Computed values

Compound  Symmetry  System  Theory  Remark  Result  expt.
ZrCS  C2/m  -1% biaxial strain in the (001) plane  PBE  -  calculated band gap 0.00 eV  -
Al2O5Sn  No. 62  -  MACE-MPA-0+D3(BJ) (machine-learned potential)  -  heat of formation -2.61 eV/atom  -
CoCuGaNi  No. 216  -  MACE-MPA-0 (machine-learned potential)  -  cell volume per atom 11.8 Å³ per atom  -
CdHg2S5Zn2  No. 44  under biaxial strain of +1.5% in the (010) plane  mBJ  -  calculated direct band gap 1.870 eV  -
Ba2O6SnTi  No. 225  ε_biax = +2.25% in the (110) plane, all other strains zero  PBE  -  strain energy per atom 14.09 meV atom⁻¹; direction-averaged in-plane stress σip (positive for tension) 7.191 GPa  -
AlBNP  No. 160  -  PET-OMAD-S (machine-learned potential)  -  heat of formation -0.81 eV/atom  -
Ga4Ni3  No. 12  -  LDA  -  calculated band gap 0.00 eV  -
w-BN  -  -  PET-OMAD-S (machine-learned potential)  without LO-TO splitting  top zone-centre optical mode 1132 cm⁻¹  BN (hexagonal, AA' stacking, P63/mmc): highest zone-centre phonon 1366 cm⁻¹ (Raman spectroscopy)
PbSnHfTiO6  F-43m  -  MACE-MPA-0 (machine-learned potential)  -  cell volume per atom 13.3 Å³ per atom  -
W3MoS4Se4  Cm  -1.6% biaxial strain in the (100) plane  SevenNet-l3i5+D3(BJ) (machine-learned potential)  -  cell volume per atom 18.1 Å³ per atom  -
BiMg2Rb2Sb  No. 99  cell parameters taken from K2Mg2SbBi  GW (G₀W₀@PBE)  -  calculated band gap 1.28 eV  -
CMo2N2Ta  No. 187  cell parameters taken from TaNb2CN2  rSCAN  -  density of states within about 0.2 eV of the Fermi energy 0.311 states/eV per atom  -
HfO6TiZr  No. 156  -  MACE-MPA-0 (machine-learned potential)  -  lowest optical phonon frequency at Γ (imaginary shown as negative) -90.13 cm⁻¹  -
Ge2N4Si  No. 11  -  SevenNet-l3i5 (machine-learned potential)  -  cell volume per atom 12.0 Å³ per atom  -
wurtzite ClCu  -  uniaxial [1-100] strain of -0.8%  r2SCAN+D3(BJ)  -  direction-averaged hole mass mh (harmonic mean) 1.181 m_e; strain energy per atom 0.091 meV atom⁻¹; uniaxial normal stress (compression negative) -0.197 GPa  unstrained ClCu (F-43m): hole mass 2 m_e
Mg4As2O9  P-3c1  -  r2SCAN  -  calculated band gap 3.73 eV  -